Simulation summary

Formula, Symmetry, Case, Theory, Result, experiment
CoTlF₄, P4/mbm, -, r2SCAN+U, density 6.29 g/cm³; energy above competing phases 69 meV/atom, -
Heusler SnMnRh₂, Fm-3m, -, DFT (PBE), volume 15.6 Å³/atom, volume 15.20 Å³/atom (diffraction)
LaCrO4, P6222, "gap: HSE06, wavelength: 589, thickness: 500", r2SCAN+U, computed Kane energy of the transition across the least direct gap 0.00 eV, -
Na3CO2I3, C2/m, -, DFT (PBE), magnetic moment 0.00 μB/atom, -
TaTlF₆, R-3m, -, hybrid DFT (HSE06), formation energy -3.11 eV/atom, -
BiMgBa₂Sb, Pmc2₁, -, hybrid DFT (HSE06), magnetic moment 0.00 μB/atom, -
MoNaCl₆, P-1, -, r2SCAN+U+rVV10, computed least direct gap 0.70 eV, -
Fe₂CdSe₄, I-4, transition: Curie, "r2SCAN linear response, mean field", mean-field Curie temperature by linear response 1290 K, -
Ni₅Fe₄Ge₃, Imm2, -, DFT (r2SCAN), largest atomic moment 3.01 μB; magnetisation 1.05 T; size of the spin polarisation at Fermi level 32 %; lead of parallel spins over the best other order 11.9 meV per magnetic atom, -
CsKCl₂O₈, I-4m2, -, hybrid DFT (HSE06), formation energy -0.62 eV/atom, -
NiKBO₃, P2₁3, -, r2SCAN+U, computed least direct gap 3.59 eV, -
Pt₃ScY₂, Immm, -, DFT (r2SCAN), density 10.91 g/cm³; cohesive energy 6.22 eV/atom; states at Fermi level 0.574 per eV per atom, -
Co₂CsS₃, Cmcm, -, DFT (r2SCAN), magnetic moment 0.00 μB/atom, -
RbClO3, R3m, -, hybrid DFT (HSE06), computed least direct gap 6.88 eV, -
Pd₂Li₉O₄F₅, Immm, -, r2SCAN+rVV10, volume 9.1 Å³/atom, -
Mn3Ge2O5(OH)4, P31m, -, r2SCAN+rVV10, formation energy -1.64 eV/atom, -
Li2BeO2, I-42d, -, hybrid DFT (HSE06), computed band gap 7.48 eV, -
Be₂PtPd, P2₁, -, DFT (r2SCAN), magnetic moment 0.00 μB/atom, -
Th₂O₃F₂, Cmmm, -, DFT (r2SCAN), formation energy -4.15 eV/atom, -
B2 AuEr, -, -, DFT (r2SCAN), volume 22.1 Å³/atom, volume 22.08 Å³/atom (diffraction)
Ru₃O₅F, Pmn2₁, -, DFT (PBE), density 6.79 g/cm³; energy above competing phases 7 meV/atom; cohesive energy 5.19 eV/atom; states at Fermi level 0.52 per eV per atom, -
Ce3In, Pm-3m, -, DFT (PBE), bulk modulus 43 GPa, -
HfBeZn, P63/mmc, -, r2SCAN+rVV10, density 9.55 g/cm³; cohesive energy 4.31 eV/atom; states at Fermi level 0.481 per eV per atom, -
Ga₂BaB₂O₇, Cmcm, -, hybrid DFT (HSE06), magnetic moment 0.00 μB/atom, -